{"formula": "Pt3Ru", "case": "film with its surfaces parallel to the (110) planes, roughly 10 Å in thickness, corresponding to a {100} face of the cubic parent", "xc": "PBEsol+DMFT", "computed band gap [eV]": 0.00}
{"formula": "orthorhombic NiCo3Ti4", "sg": "Amm2", "xc": "HSEsol", "computed band gap [eV]": 0.00}
{"formula": "IrPt3", "sg": "P4/nmm", "case": "(100) surface, 8.2 Å film", "xc": "DFT-HSE06", "computed band gap [eV]": 0.00}
{"formula": "orthorhombic Pd7Fe2", "sg": "Fmmm", "case": "(010) face, d_slab = 11.3 Å", "xc": "optPBE-vdW", "computed band gap [eV]": 0.00}
{"formula": "monoclinic silver metaborate (AgBO2)", "sg": "C2/c", "case": "(001) face, d_slab = 5.7 Å", "xc": "HSE12", "computed band gap [eV]": 4.48}
{"formula": "rhombohedral Sn2Pb3Se4Te", "sg": "R3m", "case": "(11-20) face, d_slab = 6.5 Å", "xc": "DFT-PBEsol", "computed band gap [eV]": 0.34}
{"formula": "orthorhombic YFeO3", "sg": "Pnma", "case": "(100) surface, 11.1 Å film", "xc": "vdW-DF", "computed band gap [eV]": 0.00, "measured": "YFeO3 (Pnma): band gap = 2.6 eV (n-type electrode)"}
{"formula": "triclinic AgRb2PS4", "sg": "P-1", "case": "(001) face, d_slab = 10.1 Å", "xc": "HSEsol", "computed band gap [eV]": 3.35, "measured": "bulk AgRb2PS4 (P-1): band gap = 2.6 eV (298 K, diffuse reflectance)"}
{"formula": "Ti2Nb", "sg": "I4/mmm", "case": "(001) surface, 8.7 Å film", "xc": "DFT-HSE06", "computed band gap [eV]": 0.00, "measured": "bulk Ti2Nb (phase not stated): band gap = 0 eV (a metal, no gap)"}
{"formula": "Mo2C", "sg": "P-31m", "xc": "DFT-HSE06", "computed band gap [eV]": 0.00, "measured": "Mo2C (phase not stated): band gap = 0 eV (a metal, no gap)"}
{"formula": "monoclinic MnMg2I4Br2", "sg": "C2/m", "xc": "GW (G0W0 from r2SCAN)", "computed band gap [eV]": 4.88}
{"formula": "monoclinic Ag4Au3", "sg": "C2/m", "case": "(100) face, d_slab = 12.3 Å", "xc": "DFT-PBEsol", "computed band gap [eV]": 0.00}
{"formula": "tetragonal NiPt2CoFe2", "sg": "P4mm", "case": "(110) face, d_slab = 5.6 Å", "xc": "DFT-HSE06", "computed band gap [eV]": 0.00}
{"formula": "orthorhombic GaIn3As4", "sg": "Amm2", "xc": "DFT-HSE06", "computed band gap [eV]": 0.56, "measured": "GaIn3As4 (alloy, F-43m): band gap = 0.57 eV (13 K, photoluminescence)"}
{"formula": "VPd2Cu", "case": "(110) film, about 8 Å thick, with Li for the outermost Cu", "xc": "DFT-HSE06", "computed band gap [eV]": 0.00}
{"formula": "monoclinic Ag3KTe2", "sg": "C2/m", "case": "(100) face, d_slab = 15.7 Å", "xc": "DFT-HSE06", "computed band gap [eV]": 0.89}